foordite (tin niobate) by B3LYP -> V/N 13.5 Å³ per atom [observed: volume = 12.87 Å³/atom (diffraction)]
UAs2 (P4/nmm) by HSEsol -> V/N 21.4 Å³ per atom [observed: volume = 21.15 Å³/atom (diffraction)]
antifluorite K2Se (Fm-3m) by optB88-vdW -> V/N 37.2 Å³ per atom [observed: volume = 37.69 Å³/atom (diffraction)]
bismuth oxyselenide (#139) by optB88-vdW -> V/N 19.0 Å³ per atom [observed: volume = 18.49 Å³/atom (diffraction)]
NaAsSe2 (#61) by LAK -> V/N 27.5 Å³ per atom [observed: volume = 26.13 Å³/atom (diffraction)]
delta-Er2S3 (P21/m) by rev-vdW-DF2 -> V/N 22.8 Å³ per atom [observed: volume = 22.95 Å³/atom (diffraction)]
perovskite potassium magnesium fluoride by PBE+D3 -> V/N 13.0 Å³ per atom [observed: volume = 12.67 Å³/atom (diffraction)]
Fe4CaSb12 skutterudite by HSE06+D3 -> V/N 21.8 Å³ per atom
rutile SnO2 (P42/mnm) by SCAN -> V/N 12.1 Å³ per atom [observed: volume = 11.91 Å³/atom (diffraction)]
α-lanthanum sulfide by AM05 -> V/N 24.2 Å³ per atom [observed: volume = 25.78 Å³/atom (diffraction)]
In2Te3 (Imm2) by rVV10 -> V/N 37.4 Å³ per atom [observed: In2Te3 (F-43m): volume = 35.18 Å³/atom (diffraction)]
bcc iron by B3LYP -> V/N 12.5 Å³ per atom [observed: volume = 11.73 Å³/atom (diffraction)]
monoclinic WO2 (P21/c) by DFT (PBE) -> V/N 11.3 Å³ per atom [observed: volume = 11.09 Å³/atom (diffraction)]
cubic V2FeO4 by r2SCAN+U -> V/N 10.9 Å³ per atom [observed: volume = 10.79 Å³/atom (diffraction)]
B2 AgY by vdW-DF3-opt2 -> V/N 23.4 Å³ per atom [observed: volume = 23.52 Å³/atom (diffraction)]
antifluorite diberyllium boride by vdW-DF2 -> V/N 8.0 Å³ per atom [observed: volume = 8.49 Å³/atom (diffraction)]
orthorhombic cesium sulfate by DFT-LDA -> V/N 18.4 Å³ per atom [observed: volume = 20.13 Å³/atom (diffraction)]
β-magnesium molybdate (#12) by AM05 -> V/N 13.6 Å³ per atom [observed: volume = 13.23 Å³/atom (293 K, diffraction)]
MoI2 (Cmce) by PBE0 (remark: it relaxed far from the starting structure) -> V/N 39.5 Å³ per atom [observed: volume = 34.64 Å³/atom (diffraction)]
D022 tantalum trialuminide by r2SCANh -> V/N 15.6 Å³ per atom [observed: volume = 15.75 Å³/atom (293 K, diffraction)]
Na2Mg(CO3)2 (R-3) by optB86b-vdW -> V/N 10.5 Å³ per atom [observed: volume = 10.52 Å³/atom (diffraction)]
ferruccite (NaBF4) (Cmcm) by DFT (PBE) -> V/N 12.8 Å³ per atom [observed: volume = 12.11 Å³/atom (diffraction)]
thallium(I) telluride (#15) by r2SCAN meta-GGA -> V/N 34.9 Å³ per atom [observed: volume = 32.68 Å³/atom (293 K, diffraction)]
Ga4Bi2O9 (#55) by vdW-DF-cx -> V/N 13.1 Å³ per atom [observed: volume = 11.97 Å³/atom (293 K, diffraction)]